{"formula": "BaZnOS (barium zinc oxysulfide)", "sg": "Cmcm", "lab value": "band gap = 3.9 eV (powder, diffuse reflectance)", "xc": "r2SCAN meta-GGA", "calculated maximum bandgap in the neighbourhood of the Fermi energy [eV]": 2.687, "calculated HOMO-LUMO energy gap ΔE_HL [eV]": 2.687}
{"formula": "ZnSnAl₄O₈", "sg": "C2/m", "case": "N-on-O substitution (N_{O}) (next to 3 Al), N doping level: 6.25%", "xc": "DFT (PBEsol)", "calculated maximum bandgap in the neighbourhood of the Fermi energy [eV]": 1.359, "calculated HOMO-LUMO energy gap ΔE_HL [eV]": 0.000}
{"formula": "GeSi13", "sg": "R3m", "xc": "DFT (PBEsol)", "remark": "doubtful", "calculated maximum bandgap in the neighbourhood of the Fermi energy [eV]": 0.527, "calculated HOMO-LUMO energy gap ΔE_HL [eV]": 0.527}
{"formula": "GeSn₃O₈", "sg": "P2/m", "xc": "HSE06@PBE", "calculated maximum bandgap in the neighbourhood of the Fermi energy [eV]": 2.744, "calculated HOMO-LUMO energy gap ΔE_HL [eV]": 2.744}
{"formula": "GeSi₃", "sg": "Pmma", "case": "P-on-Ge substitution (P_{Ge}), P doping level: 12.5%", "xc": "DFT (PBEsol)", "calculated maximum bandgap in the neighbourhood of the Fermi energy [eV]": 0.348, "calculated HOMO-LUMO energy gap ΔE_HL [eV]": 0.000}
{"formula": "Ca₂SnP₂Cl₂", "sg": "Pm", "xc": "HSE06 hybrid DFT", "calculated maximum bandgap in the neighbourhood of the Fermi energy [eV]": 0.996, "calculated HOMO-LUMO energy gap ΔE_HL [eV]": 0.996}
{"formula": "BaSr₂Ti₃O₉", "sg": "P3̄m1", "case": "vanadium-on-Ti substitution (site 1 of 2), substituted fraction x = 1/9", "xc": "HSE06 hybrid DFT", "remark": "doubtful", "calculated maximum bandgap in the neighbourhood of the Fermi energy [eV]": 2.088}
{"formula": "sinoite (disilicon dinitride oxide)", "case": "neutral vacancy on the O sublattice (V_{O}), supercell size: 30 atoms", "xc": "HSE06@PBE", "calculated maximum bandgap in the neighbourhood of the Fermi energy [eV]": 5.723, "calculated HOMO-LUMO energy gap ΔE_HL [eV]": 5.723}
{"formula": "InGa₂Al₂N₅", "sg": "R3m", "xc": "LAK", "calculated maximum bandgap in the neighbourhood of the Fermi energy [eV]": 1.718, "calculated HOMO-LUMO energy gap ΔE_HL [eV]": 1.718}
{"formula": "CaPbB₄C₄", "sg": "I422", "case": "neutral Ca-on-Pb antisite (Ca_{Pb}), supercell size: 40 atoms", "xc": "HSEsol", "calculated maximum bandgap in the neighbourhood of the Fermi energy [eV]": 0.865, "calculated HOMO-LUMO energy gap ΔE_HL [eV]": 0.865}
{"formula": "manganese metagermanate ilmenite", "lab value": "ordered moment = 4.6 μB (for Mn, at 4.2 K, by neutron diffraction, on a powder)", "xc": "HSE06 hybrid DFT", "calculated maximum bandgap in the neighbourhood of the Fermi energy [eV]": 3.533, "calculated HOMO-LUMO energy gap ΔE_HL [eV]": 3.533, "largest on-site spin moment [μ_B]": 4.568}
{"formula": "Al₃InGa₂N₆", "sg": "P1", "xc": "DFT (PBE)", "calculated maximum bandgap in the neighbourhood of the Fermi energy [eV]": 2.232, "calculated HOMO-LUMO energy gap ΔE_HL [eV]": 2.232}
{"formula": "GaAlPAs", "sg": "R3m", "xc": "B3LYP", "calculated maximum bandgap in the neighbourhood of the Fermi energy [eV]": 2.571, "calculated HOMO-LUMO energy gap ΔE_HL [eV]": 2.571}
{"formula": "In₃AlN₄", "sg": "P3m1", "xc": "HSE06 hybrid DFT", "calculated maximum bandgap in the neighbourhood of the Fermi energy [eV]": 1.295, "calculated HOMO-LUMO energy gap ΔE_HL [eV]": 1.295}
{"formula": "Ge₂Si₅C", "sg": "I4̄", "case": "neutral Ge-on-Si antisite (Ge_{Si}) (next to 1 C), supercell size: 32 atoms", "xc": "HSE06@PBE", "calculated maximum bandgap in the neighbourhood of the Fermi energy [eV]": 0.851, "calculated HOMO-LUMO energy gap ΔE_HL [eV]": 0.851}
{"formula": "CdZnSSe", "sg": "P3m1", "case": "neutral S-on-Se antisite (S_{Se}), biaxially strained by +1% in the (0001) plane (ordered-cell indices), supercell of 36 atoms", "lab value": "Cd0.5Zn0.5S0.5Se0.5 (wurtzite, P63mc): band gap = 2.43 eV (film, 300 K, optical transmission)", "xc": "HSE06@PBE", "calculated maximum bandgap in the neighbourhood of the Fermi energy [eV]": 2.093, "calculated HOMO-LUMO energy gap ΔE_HL [eV]": 2.093}
{"formula": "cubic barium dichloride", "sg": "Fm3̄m", "case": "K-on-Ba substitution (K_{Ba}), K doping level: 12.5%", "xc": "HSE06 hybrid DFT", "calculated maximum bandgap in the neighbourhood of the Fermi energy [eV]": 6.496, "calculated HOMO-LUMO energy gap ΔE_HL [eV]": 0.000, "total magnetization of the cell [μ_B]": 0.994, "largest on-site spin moment [μ_B]": 0.092}
{"formula": "Al₅Ga₃Te₄Se₄", "case": "neutral Ga-on-Se antisite (Ga_{Se}) (site 1 of 3) in a sheet, supercell size: 32 atoms", "xc": "DFT (PBEsol)", "calculated maximum bandgap in the neighbourhood of the Fermi energy [eV]": 0.408, "calculated HOMO-LUMO energy gap ΔE_HL [eV]": 0.000}
{"formula": "Zn₆S₄SeTe", "sg": "P3m1", "case": "neutral S self-interstitial (Sᵢ), supercell size: 36 atoms", "xc": "HSE06@PBE", "calculated maximum bandgap in the neighbourhood of the Fermi energy [eV]": 1.618, "calculated HOMO-LUMO energy gap ΔE_HL [eV]": 1.618}
{"formula": "MgCd₃Zn₄O₈", "sg": "Cm", "xc": "DFT (PBEsol)", "calculated maximum bandgap in the neighbourhood of the Fermi energy [eV]": 0.436, "calculated HOMO-LUMO energy gap ΔE_HL [eV]": 0.436}
{"formula": "InGaAlP₃", "sg": "Imm2", "case": "Sb-on-P substitution (Sb_{P}) (next to 2 Al and 2 In), substituted fraction x = 1/15", "xc": "RPBE+D3", "calculated maximum bandgap in the neighbourhood of the Fermi energy [eV]": 1.511, "calculated HOMO-LUMO energy gap ΔE_HL [eV]": 1.511}
{"formula": "TaNbO₅", "sg": "P2₁/m", "xc": "HSE06@PBE", "calculated maximum bandgap in the neighbourhood of the Fermi energy [eV]": 3.748, "calculated HOMO-LUMO energy gap ΔE_HL [eV]": 3.748}
{"formula": "Al₄Se₃S", "sg": "P3m1", "case": "As-on-S substitution (As_{S}), substituted fraction x = 1/4", "xc": "DFT-LDA", "calculated maximum bandgap in the neighbourhood of the Fermi energy [eV]": 0.811, "calculated HOMO-LUMO energy gap ΔE_HL [eV]": 0.000}
{"formula": "Pb₂ZrTiO₆ (lead zirconate titanate 50/50)", "sg": "P4mm", "case": "N-on-O substitution (N_{O}) (next to 1 Ti and 1 Zr), N doping level: 16.7%", "xc": "DFT (PBEsol)", "calculated maximum bandgap in the neighbourhood of the Fermi energy [eV]": 0.889, "calculated HOMO-LUMO energy gap ΔE_HL [eV]": 0.000}
{"formula": "MgCdIn₄O₈", "sg": "F4̄3m", "case": "neutral vacancy on the O sublattice (V_{O}) (next to 1 Cd and 3 In), supercell size: 28 atoms", "xc": "DFT-LDA", "calculated maximum bandgap in the neighbourhood of the Fermi energy [eV]": 0.484, "calculated HOMO-LUMO energy gap ΔE_HL [eV]": 0.484}
{"formula": "HfZrO₄ (hafnium zirconate)", "sg": "I4₁/a", "case": "Ta-on-Hf substitution (Ta_{Hf}), substituted fraction x = 1/4", "xc": "r2SCANh", "calculated maximum bandgap in the neighbourhood of the Fermi energy [eV]": 4.108, "calculated HOMO-LUMO energy gap ΔE_HL [eV]": 0.884, "total magnetization of the cell [μ_B]": 0.999, "largest on-site spin moment [μ_B]": 0.727}
{"formula": "ZrSi5N8", "sg": "I-4", "xc": "HSE06@PBE", "calculated maximum bandgap in the neighbourhood of the Fermi energy [eV]": 4.633, "calculated HOMO-LUMO energy gap ΔE_HL [eV]": 4.633}
{"formula": "SnSi7C8", "sg": "Pm", "xc": "HSE06 hybrid DFT", "calculated maximum bandgap in the neighbourhood of the Fermi energy [eV]": 2.418, "calculated HOMO-LUMO energy gap ΔE_HL [eV]": 2.418}
{"formula": "ZnCr2O4", "sg": "I41/amd", "xc": "r2SCAN meta-GGA", "calculated maximum bandgap in the neighbourhood of the Fermi energy [eV]": 2.313, "calculated HOMO-LUMO energy gap ΔE_HL [eV]": 2.313}
{"formula": "GeSi2O6", "sg": "C2", "case": "neutral Si vacancy, 36-atom cell", "xc": "DFT (PBEsol)", "calculated maximum bandgap in the neighbourhood of the Fermi energy [eV]": 2.857, "calculated HOMO-LUMO energy gap ΔE_HL [eV]": 0.254}
{"formula": "In₂Ga₃AlN₆", "sg": "P3m1", "case": "P-on-N substitution (P_{N}) (site 6 of 6), substituted fraction x = 1/24", "xc": "DFT (PBEsol)", "calculated maximum bandgap in the neighbourhood of the Fermi energy [eV]": 0.420, "calculated HOMO-LUMO energy gap ΔE_HL [eV]": 0.420}
{"formula": "SnSi₃O₈", "sg": "Immm", "xc": "PBE0@PBE", "calculated maximum bandgap in the neighbourhood of the Fermi energy [eV]": 6.439, "calculated HOMO-LUMO energy gap ΔE_HL [eV]": 6.439}